{"compound": "LaY3V4O16", "space_group": "C222, #21", "method": "r²SCAN + spin-orbit coupling", "r2SCAN gap with the coupling [eV]": 3.36}
{"compound": "Rb2PtC2", "space_group": "P-3m1, #164", "method": "r²SCAN + spin-orbit coupling", "r2SCAN gap with the coupling [eV]": 0.95}
{"compound": "Na2BeO2", "space_group": "P21/c, #14", "method": "r²SCAN + spin-orbit coupling", "r2SCAN gap with the coupling [eV]": 3.51}
{"compound": "BaZrH2Cl8", "space_group": "P-1, #2", "method": "r²SCAN + spin-orbit coupling", "r2SCAN gap with the coupling [eV]": 3.74}
{"compound": "C16H10O6", "space_group": "P21/c, #14", "method": "r²SCAN + spin-orbit coupling", "r2SCAN gap with the coupling [eV]": 3.77}
{"compound": "C13H7CdNO5", "space_group": "P-1", "method": "r²SCAN + spin-orbit coupling", "r2SCAN gap with the coupling [eV]": 3.18}
{"compound": "LiHgPO4", "space_group": "P-421m, #113", "method": "r²SCAN + spin-orbit coupling", "r2SCAN gap with the coupling [eV]": 2.46}
{"compound": "SrSiN2", "space_group": "C2/c", "method": "r²SCAN + spin-orbit coupling", "r2SCAN gap with the coupling [eV]": 2.83, "expt.": "SrSiN2 (P21/c): band gap = 4.2 eV (powder, diffuse reflectance)"}